Computed values

Calculations on InSbO4 in C2/m, no. 12 with r²SCAN yield a volume per atom of 14.2 Å³/atom.
With r²SCAN, we obtain for NaHTe in P2_1/m, no. 11 a volume per atom of 24.1 Å³/atom.
Calculations on ZnSnTe2 in P3m1, no. 156 with rVV10 yield a volume per atom of 34.5 Å³/atom.
With rVV10, we obtain for CaICl in C2/m, no. 12 a volume per atom of 34.0 Å³/atom.
With GGA-PBEsol, we obtain for Al7P4As3 in R3m, no. 160 a volume per atom of 21.4 Å³/atom.
With GGA-PBEsol, we obtain for CuRh3Al4 in Pmmm a volume per atom of 13.1 Å³/atom.
Calculations on Y6C3Se2S in C2/m, no. 12 with MACE-MPA-0 (machine-learned potential) yield a volume per atom of 19.9 Å³/atom.
Calculations on LuMo5 in P4/mmm (+0.5% uniaxial strain along [100]) with HSE12+SOC yield a volume per atom of 16.9 Å³/atom.
With GGA-PBEsol, we obtain for Al4TaSc in F-43m, no. 216 a volume per atom of 16.4 Å³/atom.
Calculations on TiSc2GeO7 in Cm, no. 8 with r²SCAN yield a volume per atom of 12.9 Å³/atom.
Calculations on CuPdSr2 in R3m, no. 160 ((11-20) plane strained biaxially by -2%) with CHGNet 0.3.0 (machine-learned potential) yield a volume per atom of 31.2 Å³/atom.
With r²SCAN, we obtain for ordered Sn0.8Ge0.2Se in R-3m, no. 166 a volume per atom of 26.2 Å³/atom.
Calculations on Ge5Si in I-4m2, no. 119 with r²SCAN yield a volume per atom of 22.3 Å³/atom.
With PET-OMAD-S (machine-learned potential), we obtain for CsBiS2 in R3m a volume per atom of 29.6 Å³/atom.
With r²SCAN, we obtain for Al2In2P3As in Pmm2, no. 25 a volume per atom of 23.6 Å³/atom.
With GGA-PBEsol, we obtain for TaPd in P4/nmm a volume per atom of 16.1 Å³/atom.
Calculations on Zn2AgSc in F-43m, no. 216 with HISS yield a volume per atom of 16.9 Å³/atom.
Calculations on PtPd5Co2 in I4/mmm, no. 139 with r²SCAN yield a volume per atom of 14.3 Å³/atom.
Calculations on SnLa3C in I4mm, no. 107 with GGA-PBEsol yield a volume per atom of 27.5 Å³/atom.
Calculations on TaZrK2O6 in Fm-3m, no. 225 with SCAN+rVV10 yield a volume per atom of 13.5 Å³/atom.
Calculations on SnLiKS2 in C2/m, no. 12 (pressure: 4 GPa) with r²SCAN yield a volume per atom of 22.8 Å³/atom.
With r²SCAN, we obtain for ordered Ga0.5Al0.5P in P-4m2, no. 115 a volume per atom of 20.4 Å³/atom.
With r²SCAN, we obtain for AuTi3 in P4/mmm, no. 123 a volume per atom of 17.0 Å³/atom. In the lab, AuTi3 (Pm-3m) shows a volume of 17.83 Å³/atom (diffraction).
Calculations on ordered Zr0.5Hf0.5Ru in P4/mmm, no. 123 with PET-OMat-S (machine-learned potential) yield a volume per atom of 17.3 Å³/atom.